Computed values

Within SevenNet-l3i5 (machine-learned potential), the (11-20) surface of LaYO3 (P3m1, #156) (5.7 Å film) is found to have a surface formation energy of 1.07 J/m².
In the lab, WO3 (P21/c) shows a work function of 6.8 eV (photoemission spectroscopy). The (11-20) surface of hexagonal WO3 (P6/mmm, #191) (12.3 Å film) was studied in DFT-PBEsol, where its work function equals 6.53 eV.
Within AM05, the (100) surface of Pt2GeSi (Pmn2_1, #31) (9.1 Å film) is found to have a density of electronic states g(E) within roughly 0.2 eV on either side of the Fermi level of 0.410 states/eV per atom.
Within DFT-PBE, the (100) surface of LaCu2Sn2 (P4/nmm, #129) (6.8 Å film) (remark: doubtful) is found to have a density of electronic states g(E) within roughly 0.2 eV on either side of the Fermi level of 0.549 states/eV per atom.
In experiments on InSb (F-43m), the volume is 34.12 Å³/atom (diffraction). zinc-blende InSb was studied in CHGNet 0.3.0 (machine-learned potential), where its mean atomic volume equals 36.7 Å³ per atom.
The (100) surface of AlB2N2P (Imm2, #44) (6.7 Å film) was studied in DFT-PBEsol, where its surface formation energy equals 0.88 J/m².
B5P3As2 (R3m, #160) was studied in DFT-PBEsol, where its calculated largest spacing between adjacent energy levels near the Fermi level equals 0.872 eV and its calculated HOMO-LUMO gap equals 0.872 eV.
Within vdW-DF-cx, a neutral Si-on-C antisite defect in SiC (I4/mmm, #139) (under +2% of biaxial strain in the (001) plane, 32-atom cell, Si-rich) (remark: doubtful: it includes the strain energy of another functional's geometry) is found to have an E_form of 5.36 eV.
Within DFT-PBEsol, the (110) surface of ScInN2 (P4/mmm, #123) (11.4 Å film) is found to have an average nearest-neighbor distance of 2.227 Å, a geometric slab thickness excluding atomic radii of 9.194 Å and a minimum atomic pair distance r_min of 2.153 Å.
The (100) surface of Ga3Al2P2As3 (Imm2) (8.0 Å film) was studied in PET-OMat-S (machine-learned potential), where its surface formation energy equals 0.68 J/m².
Within rigid-ion Morse (force field), CoNiTiSnO6 (R3, #146) is found to have a Voigt–Reuss–Hill shear modulus of 71.59 GPa, an isotropic Young's modulus in the Voigt–Reuss–Hill (VRH) scheme of 186.3 GPa, a C11 of 306.8 GPa, a C12 of 122.1 GPa, a C13 of 80.55 GPa and a C33 of 244.1 GPa.
Experiment gives ZrO2 (phase not stated) an electron affinity of 2.07 eV. Within HSE06@PBE, the (100) surface of ZrO2 (P4_2/nmc, #137) (9.1 Å film) is found to have a conduction band minimum below the vacuum level of 1.52 eV.
A neutral vacancy on the Te sublattice in SnGe3Se3Te (Pm, #6) (32-atom cell) was studied in rVV10, where its calculated HOMO-LUMO gap equals 0.067 eV.
Within PET-OMat-S (machine-learned potential), a neutral vacancy on the Si sublattice in FeB-type HfSi (32-atom cell, Hf-rich) is found to have an E_form of 0.55 eV.
Within DFT-PBEsol, the (110) surface of CoAl7 (P2/m, #10) (4.8 Å film) is found to have an average nearest-neighbor distance of 2.531 Å, a geometric slab thickness excluding atomic radii of 3.357 Å and a minimum atomic pair distance r_min of 2.414 Å.
In the lab, Zr2Si (I4/mcm) shows a formation enthalpy of -210 kJ/mol (298 K). Zr2Si (I4/mcm) was studied in DFT-PBE (remark: doubtful: it includes the strain energy of another functional's geometry), where its formation energy from the elements equals -0.78 eV per atom.
The (0001) surface of β-Sn3N4 (P63/m) (3.4 Å film) was studied in r2SCAN+D3(BJ)+SOC (remark: doubtful: it includes the strain energy of another functional's geometry), where its surface formation energy equals 1.11 J/m².
Within DFT-r2SCAN, CuAu-ordered InGaSb2 (P-4m2, #115) is found to have a Γ-point frequency of the computational cell's topmost phonon branch of 201.0 cm-1 and a formation energy referenced to the F-43m phases of InSb and GaSb of 18.79 meV/atom.
A nanosheet of WSSe (Cm, #8) (2 layers) was studied in optB88-vdW (remark: doubtful), where its ionization energy equals 4.84 eV.
A nanosheet of Pb3SnI8 (P2/m, #10) (2 layers) was studied in PBE0@PBE (remark: doubtful: the step to a band edge, which was taken from another method's bands, may not hold here), where its conduction band minimum below the vacuum level equals 3.25 eV.
Within PET-OMat-S (machine-learned potential), a neutral Ga-on-As antisite defect (next to 1 Ga and 3 In) in CuPt-type InGaAs2 (28-atom cell, from the pure elements) is found to have an E_form of 1.73 eV.
When the (110) surface of ZnSe (F-43m) is measured, the ionisation energy is 6.82 eV ((110) face). The (110) surface of sphalerite ZnSe (15.9 Å film) was studied in DFT-PBE, where its ionization energy equals 5.85 eV.
Within Stillinger-Weber (force field), the (10-10) surface of wurtzite CdS (14.5 Å film) is found to have a surface formation energy of 0.80 J/m².
MgZnCl4 (C2/m) was studied in SevenNet-0+D3(BJ) (machine-learned potential), where its mean atomic volume equals 21.9 Å³ per atom.
The (100) surface of matlockite PbFCl (6.1 Å film) was studied in DFT-PBEsol, where its surface formation energy equals 0.38 J/m².
SrCaTi2O6 (I-42m, #121) was studied in DFT-PBEsol, where its calculated largest spacing between adjacent energy levels near the Fermi level equals 2.254 eV and its calculated HOMO-LUMO gap equals 2.254 eV.
When ZnS (zincblende, F-43m) is measured, the electron affinity is 3.9 eV. Within DFT-PBE, the (11-20) surface of 15R-ZnS (R3m) (3.8 Å film) is found to have a conduction band minimum below the vacuum level of 3.22 eV.
Within GLLB-SC, HfTiS4 (P2/m, #10) is found to have a calculated energy band gap of 0.67 eV.
NiZnGa2 (P-3m1, #164) was studied in MACE-MPA-0 (machine-learned potential), where its mean atomic volume equals 16.6 Å³ per atom.
Within HSE06@PBE, the (010) surface of SnGeS2 (Cm, #8) (3.9 Å film) is found to have an ionization energy of 5.30 eV.
MoReS4 (Pm, #6) was studied in PBE+D3(BJ), where its mean layer spacing equals 6.004 Å.
A neutral Mo vacancy (next to 2 S and 4 Se) in WMoS2Se2 (Pm) (24-atom cell, from the pure elements) was studied in DFT-PBE (remark: doubtful: it includes the strain energy of another functional's geometry), where its E_form equals 5.18 eV.